[PET-OMAD-S (machine-learned potential)] In3GaP2As2 in R3m: incompressibility = 61 GPa
[DFT-PBE] rock-salt zirconium nitride: incompressibility = 254 GPa; vs lab value: bulk modulus = 216 GPa (single crystal, from measured single-crystal elastic constants)
[DFT-PBEsol] ThRh₂ in Fd3̄m: incompressibility = 184 GPa
[MACE-MPA-0+D3(BJ) (machine-learned potential)] Ba₂SrTi₃O₉ in Cm: incompressibility = 127 GPa
[DFT-PBE] yttrium hexaboride in Pm3̄m: incompressibility = 173 GPa; vs lab value: bulk modulus = 165.9 GPa (cubic CaB6-type, 300 K, synchrotron X-ray diffraction in diamond anvil cell)
[MACE-MPA-0 (machine-learned potential)] SnGeSi₂O₈ in Pmmm: incompressibility = 222 GPa
[SevenNet-l3i5 (machine-learned potential)] PtPdNi₂Ge₄ in Pm: incompressibility = 140 GPa
[SevenNet-0 (machine-learned potential)] CdInAlO₄ in R3m: incompressibility = 146 GPa